Computed values

* hexagonal ScVSe2Te2 (P-6m2, #187): PBE+D3(BJ) electronic density of states near the Fermi level (within about 0.4 eV) 0.573 states/eV per atom, spin polarisation near the Fermi level -13.32 %, maximum local spin moment 0.880 μB
* tetragonal CuRh2S4 (I41/amd, #141), neutral missing S atom (v_S), 28-atom simulation cell, with respect to the elemental phases: SevenNet-0 (machine-learned potential) energy of formation 0.77 eV
* TiSb2 (I4/mcm), (101) surface, 10.8 Å film: WC workfunction 4.31 eV
* L12 Ni3Fe: DFT-PBEsol (remark: doubtful) Fermi velocity averaged over the Fermi surface 3.251 10⁵ m/s
* monoclinic AlGa2BNP3 (Pm, #6): DFT-PBE (remark: doubtful: it includes the strain energy of another functional's geometry) formation energy referenced to the Amm2 phases of Ga3BNP3 and Al3BNP3 9.890 meV/atom
* paraelectric antimony sulfide iodide, neutral Sb antisite on the S site (Sb_S), supercell of 24 atoms: rev-vdW-DF2 total spin moment m_s of the cell 0.989 μB, maximum local spin moment 0.133 μB
* tetragonal Cu3Ni5 (I4/mmm, #139), Mn dopant on a Cu site (Mn_Cu) (next to 4 Cu and 8 Ni), doped with 8.33% manganese: DFT-PBE total spin moment m_s of the cell 11.41 μB, maximum local spin moment 3.297 μB
* 1T-TaS2 (P-3m1), sheet, 1 layer: DFT (LDA) workfunction 5.19 eV; vs measured: TaS2 (P-3m1): work function = 5.2 eV
* trigonal SnGe2SeTe2(11-20) surface (P3m1, #156), 6.3-Å-thick slab: DFT-PBE calculated minimum vertical band gap 0.826 eV
* α-tin(II) sulfide: DFT-PBE a 11.46 Å, b lattice parameter 4.018 Å, c lattice constant 4.439 Å, crystal density 4.897 g cm⁻³, average nearest-neighbour interatomic distance 2.650 Å, closest atom–atom distance 2.650 Å; vs measured: a = 11.4, b = 4.091, c = 4.21 Å (diffraction, on the paper's own axes), density = 5.27 g/cm³
* rhombohedral CoNiSi4(11-20) surface (R-3m, #166), 7.5-Å-thick slab: DFT-PBEsol average nearest-neighbour interatomic distance 2.298 Å, vertical distance between the film's topmost and bottommost nuclei 5.756 Å, closest atom–atom distance 2.270 Å
* B2 PdCu (Pm-3m), (110) surface, 14.7 Å film: DFT-PBEsol (remark: doubtful) electronic density of states near the Fermi level (within about 0.2 eV) 0.740 states/eV per atom